| Compound | Space group | Case | Functional | Remark | Result | experiment |
|---|---|---|---|---|---|---|
| AlGa2Mn3 | Cmmm, no. 65 | (100) surface, film thickness 7.6 Å | DFT-r2SCAN | - | surface energy per unit area 1.41 J m⁻² | - |
| ScAsS | P4/nmm, no. 129 | point defect V_{Sc}^{0}, supercell size: 48 atoms, reference: pure elements | DFT-HSE06 | doubtful: it includes the strain energy of another functional's geometry | formation enthalpy 6.68 eV | - |
| Ga2InSc2N5 | C2/m, no. 12 | - | PET-OMat-S (machine-learned potential) | without LO-TO splitting | highest optical phonon frequency at Γ 583 1/cm | - |
| PtCs2F4Cl2 | I4/mmm, no. 139 | (100) surface, film thickness 10.4 Å | DFT-HSE06 | - | computed lowest direct band-gap energy E_dir 3.696 eV | - |
| Al3Ga2PdMg3 | P-62m, no. 189 | (10-10) surface, film thickness 11.9 Å | DFT-r2SCAN | doubtful | vacuum work function 4.07 eV | - |
| Pd3RhCa2Ge4 | P-4m2, no. 115 | - | OFR2 | - | electronic density of states near the Fermi level (within about 0.4 eV) 0.456 states/eV per atom | - |
| Al8FeMn7 | I4/mmm, no. 139 | dopants on nearby sites | DFT-PBEsol | - | closest separation of the Fe atom pair 2.869 Å | - |
| NbMo2TiC4 | C2/m, no. 12 | (010) surface, film thickness 7.7 Å | r²SCAN+SOC | - | vacuum work function 3.95 eV | - |
| RhNaK2H6 | P-3m1, no. 164 | point defect V_{K}^{0}, supercell size: 30 atoms, reference: pure elements | LAK | doubtful: it includes the strain energy of another functional's geometry | formation enthalpy 3.63 eV | - |
| CaP | P-62m, no. 189 | - | DFT-PBEsol | - | strong-absorption onset (α = 10 μm⁻¹) 1.690 eV; spectral reflectance at 589 nm 30.30 %; n(589 nm) 3.233; imaginary refractive index (589 nm) 0.797; n(193 nm) 1.553; imaginary refractive index (193 nm) 1.615 | - |
| CuH3NCl | I2_13, no. 199 | point defect V_{Cu}^{0}, supercell size: 48 atoms, reference: pure elements | DFT-PBEsol | - | formation enthalpy 1.26 eV | - |
| orthorhombic perovskite CrCaO3 | - | (001) surface, film thickness 5.2 Å | DFT-HSE06 | not the ground state; doubtful: it includes the strain energy of another functional's geometry | surface energy per unit area 0.94 J m⁻² | - |
| blossite (V2Cu2O7) | - | (010) surface, film thickness 15.2 Å | r²SCAN+D3(BJ) | not the ground state | computed band gap 0.64 eV | bulk V2Cu2O7 (Fdd2): band gap = 2.13 eV (powder, diffuse reflectance) |
| AlCo2Ru | Fm-3m, no. 225 | (110) surface, film thickness 4.1 Å | DFT-HSE06 | - | computed band gap 0.00 eV | - |
| CaY2Cu | P4/mmm | (110) surface, 7.4 Å film | DFT-r2SCAN | - | mean nearest-neighbor separation 3.078 Å; film thickness (nucleus to nucleus) 5.455 Å; shortest interatomic distance d_min 2.814 Å | - |
| Ir4FeRu | Pmmm, no. 47 | (110) surface, film thickness 8.7 Å | DFT-r2SCAN | - | computed band gap 0.00 eV | - |
| Al4GaIn2P7 | Imm2, no. 44 | point defect Ga_{P}^{0} (next to 4 Al), periodic cell with 28 atoms | HSEsol | doubtful: the moment doesn't fit the electron count, so bands are partly filled on this k-mesh | computed maximum bandgap in the neighbourhood of the Fermi energy 0.523 eV; computed electronic gap between occupied and empty levels 0.000 eV; net spin magnetic moment per cell 1.5 μB; maximum local spin moment 0.272 μB | - |
| ordered In0.8Ga0.2As | I-4m2, no. 119 | - | DFT-r2SCAN | doubtful: the gap is so narrow that the bands may be crossed or inverted | computed lowest direct band-gap energy E_dir 0.141 eV | In0.8Ga0.2As (alloy, F-43m): band gap = 0.51 eV (film, 300 K, direct, epitaxial single crystal on (100) GaAs, n = 1e17 to 1e18 cm-3, electroreflectance) |
| Zn2Ba | Imma, no. 74 | - | DFT-PBEsol | - | electronic density of states near the Fermi level (within about 0.4 eV) 0.672 states/eV per atom | - |
| SiC3N4 | Pm, no. 6 | - | DFT-PBEsol | - | volume 7.4 Å³ per atom | - |
| Ni2HoB2C | I4/mmm, no. 139 | - | mBEEF | - | magnetic moment 0.65 Bohr magnetons per atom | saturation moment per atom = 1.667 μB (single crystal, in a saturating field, 2 K, SQUID magnetisation) |
| BiSc5 | Cmmm, no. 65 | (010) surface, film thickness 13.9 Å | MACE-MPA-0 (machine-learned potential) | - | surface energy per unit area 1.41 J m⁻² | - |
| Pd2InSb | P21/c | (001) surface, 15.4 Å film | N12 | - | vacuum work function 4.04 eV | - |
| CoFe4Ge2 | R-3m, no. 166 | point defect V_{Ge}^{0}, periodic cell with 28 atoms | SOGGA11 | - | electronic density of states near the Fermi level (within about 0.4 eV) 0.908 states/eV per atom; spin polarization near EF -4.93 %; maximum local spin moment 2.352 μB | - |
| Ir6Ti2B | Fm-3m, no. 225 | - | DFT-PBEsol | - | electronic density of states near the Fermi level (within about 0.4 eV) 0.380 states/eV per atom | - |
| Al2Ga2NP3 | Cm, no. 8 | (010) surface, film thickness 3.7 Å | DFT (LDA) | doubtful: it includes the strain energy of another functional's geometry | surface energy per unit area 0.78 J m⁻² | - |
| ZnBeGe2As4 | I-4, no. 82 | - | DFT-HSE06 | - | computed band gap 1.32 eV | - |
| Al3In2PAs4 | Imm2, no. 44 | - | DFT-HSE06 | - | computed maximum bandgap in the neighbourhood of the Fermi energy 1.851 eV; computed electronic gap between occupied and empty levels 1.851 eV | - |
| PdPtHf4 | P4/mmm, no. 123 | point defect Zn_{Pt}, on 1 of 4 sublattice sites | r²SCAN+SOC | doubtful: it includes the strain energy of another functional's geometry | ΔE_sub 1.80 eV | - |
| La2GaN3 | C2/c | (001) surface, 17.8 Å film | MS-B86bl | - | VBM depth below vacuum 3.73 eV | - |
| CsH | P-6m2, no. 187 | point defect V_{H}^{0}, 36-atom simulation cell, Cs-rich chemical potentials | DFT-HSE06 | doubtful: it includes the strain energy of another functional's geometry | formation enthalpy 0.51 eV | - |
| Ti2CSb | R-3m, no. 166 | (11-20) surface, film thickness 4.8 Å | r²SCAN+rVV10 | - | surface energy per unit area 2.04 J m⁻² | - |